First-principles data

| Compound | Symmetry | Case | Functional | Remark | Result | expt. |
|---|---|---|---|---|---|---|
| epsilon-titanium hydride | - | - | GGA-PBEsol | - | lattice parameter a 3.177 angstrom; cell length c 4.135 angstrom; density 3.968 g/cm3; mean nearest-neighbour (NN) spacing 1.895 angstrom; shortest nearest-neighbor distance 1.895 angstrom | a = 3.2, c = 4.27 Å (80 K), density 3.9 g/cm³ (tetragonal) |
| SnPtS₂Se₂ | P2/m, monoclinic | neutral Sn monovacancy (VSn), 24-site supercell | PBE+D3(BJ) | doubtful: the moment doesn't fit the electron count, so bands are partly filled on this k-mesh | total spin moment m_s of the cell 0.962 μ_B; maximum site-projected spin moment 0.116 μ_B | - |
| (112̄0)-oriented NiAs-type chromium antimonide surface | P6₃/mmc, hexagonal | t_film = 8.0 Å | DFT-LDA | - | density of electronic states g(E) within roughly 0.2 eV on either side of the Fermi level 0.558 states/eV per atom; spin polarization near E_F 59.32 %; maximum site-projected spin moment 3.739 μ_B | - |
| HfSnS₃Se | P3m1, trigonal | neutral antisite S on the Sn sublattice (SSn), vs. pure elements, 24 atoms/cell | r2SCAN+rVV10 | doubtful: it includes the strain energy of another functional's geometry | defect formation enthalpy ΔH_f 3.21 eV | - |
| (010)-oriented Si₂GeN₄ surface | P2₁/m, monoclinic | t_film = 4.5 Å | PBE+D3 | - | IP 5.94 eV | - |
| RuPt4 | - | (001) film, about 14 Å thick ({110} on the underlying cubic axes) | PBEsol+SOC | - | density of electronic states g(E) within roughly 0.2 eV on either side of the Fermi level 1.250 states/eV per atom | - |
| MgO | - | (001) film, about 8 Å thick | GGA-PBEsol | - | calculated bandgap 3.63 eV | - |
| (100)-oriented Si₃CGe₂ surface | Imm2, orthorhombic | t_film = 7.2 Å | GGA-PBEsol | - | mean nearest-neighbour (NN) spacing 2.028 angstrom; slab thickness between the outermost nuclei 6.119 angstrom; shortest nearest-neighbor distance 1.797 angstrom | - |
| CoPd | Pmmn | (100) surface, 7.9 Å film | GGA-PBEsol | - | mean nearest-neighbour (NN) spacing 2.429 angstrom; slab thickness between the outermost nuclei 6.661 angstrom; shortest nearest-neighbor distance 2.354 angstrom | - |
| WMoS3Se | P3m1 | Nb substituting for W (site 1 of 2), 25% Nb | DFT-LDA | - | calculated energy separation between the highest filled and lowest empty states 0.000 eV | - |
| (112̄0)-oriented MgZnO₂ surface | P3m1, trigonal | t_film = 9.8 Å | HSE06@PBE | - | calculated E_g (direct) 3.871 eV | MgZnO2 (alloy, P63mc): band gap 4.5 eV (film) |
| NbMnP | Pnma | (010) surface, 3.6 Å film | GGA-PBE | - | electron work function 4.27 eV | - |
| (101̄0)-oriented PtZnSn₂ surface | P3̄m1, trigonal | t_film = 15.2 Å | r²SCAN | - | electron work function 4.41 eV | - |
| Ga2AlP3 | P3m1 | (11-20) surface, 5.8 Å film | HSE06@PBE | - | calculated E_g (direct) 1.314 eV | - |
| Ta₂W₂CN | P2/m, monoclinic | neutral W monovacancy (VW), 24-site supercell | GGA-PBEsol | - | average nearest-neighbor outward relaxation at the defect site 0.014 angstrom; max. displacement of host atoms 0.060 angstrom | - |
| Sc₂InGaO₆ | R3, rhombohedral | Sn replacing Ga (SnGa), sublattice concentration 1/4 | GGA-PBE | - | substitution energy 2.01 eV | - |